Computed values

compound, space group, case, theory, volume [A^3/atom], measured
Hg1 Mg1 Se2, "P3m1, trigonal", at a pressure of 1 GPa, PBE+SOC, 28.1, -
O2 Pb1 Sn1, "R3m, rhombohedral", -, PET-MAD-S 1.6 (machine-learned potential), 18.5, -
zinc-blende GaP, F-43m, -, r2SCAN, 20.6, volume = 20.24 Å³/atom (diffraction)
Cr6 Ir1 N2 Ru1, "P4/mmm, tetragonal", +1% biaxial strain parallel to (001), MACE-MPA-0 (machine-learned potential), 11.0, -
YScGaN3, Imm2, -, SevenNet-l3i5 (machine-learned potential), 12.2, -
Fe5 Ni1, "R-3m, rhombohedral", -0.8% biaxial strain parallel to (11-20), MEAM (force field), 13.5, -
Bi1 S1 Sb1 Te2, "R3m, rhombohedral", -1% biaxial strain parallel to (0001), r2SCAN+D4, 30.4, -
fluorite-type NiSi2, -, -, PBEsol, 13.0, volume = 13.17 Å³/atom (diffraction)
Ge3 N8 Si3, "P-6, hexagonal", at a pressure of 20 GPa, MACE-MPA-0 (machine-learned potential), 10.6, -
CaVS3, P4mm, no spin, PBE, 22.6, -
Bi2 Fe1 O6 Ru1, "C2/m, monoclinic", at a pressure of 3 GPa, PET-OMat-S (machine-learned potential), 12.6, -
Hf1 O4 Zr1, "Cmmm, orthorhombic", +1.6% uniaxial deformation along [001], PBEsol, 12.6, -